BaSb2O6 (#162)
functional: PBEsol
crystal density: 5.587 g/cm3
average nearest-neighbor distance: 2.085 Å
cell length a: 5.335 Å
cell length c: 5.750 Å
⟨dNN⟩ (Ba site, 6-fold coordination): 2.689 Å
experiment: a = 5.304, c = 5.76 Å (294 K, diffraction)

ZnO, ε_biax = -2.4% in the (0001) plane
functional: GW (G₀W₀@PBE)
computed Eg (direct): 1.938 eV
experiment: unstrained ZnO (P63mc): band gap 3.44 eV (0 K)